PET-OMat-S (machine-learned potential) gives Li$_{4}$AuCuSb$_{2}$ (space group R3m, No. 160) (under biaxial strain of +2% in the (0001) plane) a lowest optical-branch frequency at the BZ center (negative for an imaginary mode) of 33.14 cm-1. r²SCAN0 predicts that Pb$_{2}$ZrTiO$_{6}$ (space group Fm$\bar{3}$m, No. 225) has a calculated band-gap energy of 4.9 eV. r²SCAN+D3(BJ) predicts that MgSn$_{5}$O$_{6}$ (space group Pm, No. 6) (external pressure of 5 GPa) has an average electron effective mass of 0.49 m_e. BLYP predicts that MnFePtNi$_{5}$ (space group Pmm2, No. 25) has a total magnetic moment per atom of 1.2 μB/atom. r2SCAN gives Y$_{2}$AlBN$_{4}$ (space group Cm, No. 8) (external pressure of 2.5 GPa) a length of lattice vector a of 11.02 Å, a b-axis lattice constant of 3.395 Å, a cell length c of 6.174 Å, a D$_{calc}$ of 4.380 g/cc, a mean nearest-neighbour distance of 1.771 Å and a shortest Y–neighbor distance in the first coordination shell of 2.163 Å. PBEsol gives PdNi3GeSi3 (space group Pm) a ⟨d⟩ from the Pd site to its 10 NNs of 2.572 Å. LDA gives KLaZr2O6 (space group Pmm2) a D$_{calc}$ of 5.529 g/cc, a mean nearest-neighbour distance of 2.166 Å, a length of lattice vector a of 4.060 Å, a b-axis lattice constant of 8.249 Å, a cell length c of 4.093 Å and a ⟨d⟩ from the Zr site to its 6 NNs of 2.063 Å. PBEsol predicts that δ′-NbN (space group P6$_{3}$/mmc, No. 194) has an elastic stiffness c13 of 182.1 GPa, an elastic stiffness c33 of 660.9 GPa, an elastic stiffness c44 of 213.1 GPa, a Poisson's ratio from the Hill-averaged bulk and shear moduli of 0.246, a polycrystalline longitudinal sound velocity of 8.551 km s⁻¹ and a transverse elastic wave velocity in the polycrystal of 4.965 km s⁻¹. When NbN (hexagonal epsilon-NbN, P63/mmc) is measured, the Poisson's ratio is 0.272 (ceramic, 300 K, ultrasonic interferometry), the longitudinal speed of sound is 8.77 km/s (ceramic, 300 K, ultrasonic interferometry) and the transverse speed of sound is 4.91 km/s (ceramic, 300 K, ultrasonic interferometry). PBEsol gives PtNiGe$_{2}$ (space group Pmc2$_{1}$, No. 26) a maximum distance from Ge to its first-shell neighbors of 2.908 Å. r²SCAN+D4 predicts that a sheet of GaN has an IP of 5.5 eV. LDA gives Ag$_{3}$Cu$_{3}$Al$_{2}$ (space group Pmm2, No. 25) an electronic DOS in a window of about ±0.2 eV centered on the Fermi energy of 0.315 states/eV per atom. r2SCAN predicts that H$_{2}$Mg$_{2}$SiO$_{5}$ (space group Imm2, No. 44) (under biaxial strain of -1% in the (001) plane) has a volume of 11 Å³ per atom. PBE predicts that wurtzite CdTe (external pressure of 1.5 GPa) (remark: without LO-TO splitting) has a top zone-centre optical mode of 144 cm-1. Measurements on CdTe (F-43m) at ambient pressure find a highest zone-centre phonon of 141 cm⁻¹ (Raman scattering). PBE+U gives Na$_{2}$NiO$_{2}$ (space group P$\bar{3}$m1, No. 164) a total magnetic moment per atom of 0.3 μB/atom. PBE predicts that WMoO6 (space group Amm2) (at 3 GPa) (remark: without LO-TO splitting) has a top zone-centre optical mode of 963 cm-1. LDA gives LaRh$_{3}$B$_{2}$ (space group P6/mmm, No. 191) an electronic DOS in a window of about ±0.2 eV centered on the Fermi energy of 0.548 states/eV per atom. PBEsol gives NaBiO$_{3}$ (space group C2/m, No. 12) a Hill shear modulus of 23.87 GPa, a Young's modulus (Voigt–Reuss–Hill average) of 62.45 GPa, a structural energy difference relative to the R$\bar{3}$c form of -26.94 meV/atom, a Poisson's ratio from the Hill-averaged bulk and shear moduli of 0.308 and a polycrystalline longitudinal sound velocity of 3.755 km s⁻¹. MACE-MPA-0 (machine-learned potential) gives Sn$_{3}$Si$_{4}$Ge$_{7}$ (space group R3m, No. 160) (R3m site ordering, fraction of unlike pairs = 29%) a K$_{0}$ of 64 GPa. PBEsol predicts that LiFe6Ge4 (space group R-3m) (+1.5% biaxial strain in the (0001) plane) has an ε$_{zz}$ (z normal to the (0001) plane) of -0.746 %. revPBE+D3(BJ) predicts that defect chalcopyrite ZnIn$_{2}$Te$_{4}$ has a calculated minimum direct band gap of 1.079 eV. As measured, it has a smallest direct gap of 1.87 eV (reflectivity). r2SCAN predicts that Cd2Ge2N3I3 (space group R3) has a volume of 25 Å³ per atom. PBE gives Cs$_{2}$O (space group R$\bar{3}$m, No. 166) (-3% biaxial strain in (0001), no Poisson relaxation) an energy relative to the unstrained structure of 6.622 meV/atom and a mean in-plane stress σ$_{∥}$ (positive = tensile) of -0.878 GPa. PET-OMat-S (machine-learned potential) predicts that Ba$_{2}$ZrTiO$_{6}$ (space group Amm2, No. 38) (+3% biaxial strain in (001), no Poisson relaxation) has an energy relative to the unstrained structure of 24.11 meV/atom and a mean in-plane stress σ$_{∥}$ (positive = tensile) of 8.229 GPa. HSE06@PBE gives GaAlO3 (space group R3c) a calculated minimum direct band gap of 6.074 eV. Measurements on GaAlO3 (alloy, R-3c) find a band gap of 6.45 eV (film, XPS energy-loss onset).